Computed values

GFN1-xTB (tight binding) predicts that TiW3S4Se4 (P3m1) has a bulk modulus K of 56 GPa.
r2SCAN+rVV10 predicts that rhombohedral Ca2MnBr6 (#148) has a bulk modulus K of 17 GPa.
PET-OMat-S (machine-learned potential) predicts that Hf2MnIn (P4/mmm) has a bulk modulus K of 109 GPa.
GGA-PBEsol gives LaScO3 (Imma) a bulk modulus K of 162 GPa.
r²SCAN predicts that rhombohedral IrPt (#166) has a bulk modulus K of 325 GPa. In experiments on Ir0.5Pt0.5 (fcc solid solution, Fm-3m), the bulk modulus is 321 GPa (300 K, synchrotron XRD in diamond anvil cell).
MACE-MPA-0 (machine-learned potential) predicts that rhombohedral Ru3Co2Ga5 (#166) has a bulk modulus K of 184 GPa.
r²SCAN gives SrZn2O3 (Immm) a bulk modulus K of 134 GPa.
GGA-PBEsol gives In4GaP4Sb (Imm2) a bulk modulus K of 63 GPa.
PET-OMAD-S (machine-learned potential) gives HfRhPb (Pnma) a bulk modulus K of 103 GPa.
SevenNet-l3i5 (machine-learned potential) predicts that Mn3Ga5 (Pmmm) has a bulk modulus K of 68 GPa.
GGA-PBEsol predicts that trigonal ordered Sr0.25Ca0.75Au (#156) has a bulk modulus K of 29 GPa.
SevenNet-0 (machine-learned potential) predicts that rhombohedral Ru2Te3 (#148) has a bulk modulus K of 52 GPa.